First-principles data

According to rev-vdW-DF2, HfN2W (P-6m2) has a calculated energy gap of 0.00 eV.
According to HSE06@PBE, BaHgO2 (R-3m) (+1.6% uniaxial strain along [1-100]) has a calculated energy gap of 3.83 eV.
According to PBEsol+SOC, half-Heusler AuScSn has a calculated energy gap of 0.00 eV.
At the WC level, AgCCd2Cl (P4/mmm) (+2.25% shear strain between [100] and [001]) shows a calculated energy gap of 0.60 eV.
At the DFT (PBEsol) level, ordered Na0.5Li0.5Ta0.5Nb0.5O3 (R3) (-2.4% biaxial strain in the (0001) plane) shows a calculated energy gap of 3.31 eV.
At the revTPSS level, δ-NbNi3 (-1.2% biaxial strain in the (010) plane) shows a calculated energy gap of 0.00 eV.
According to HSE06@PBE, caesium silver indium chloride double perovskite (-2% uniaxial strain along [111]) has a calculated energy gap of 2.25 eV.
At the GW (G0W0@PBEsol) level, α-GeSe (Pnma) (-3% uniaxial strain along [001]) shows a calculated energy gap of 0.65 eV. Experiment gives unstrained GeSe (Pnma) a band gap of 1.13 eV (single crystal, room-temperature absorption).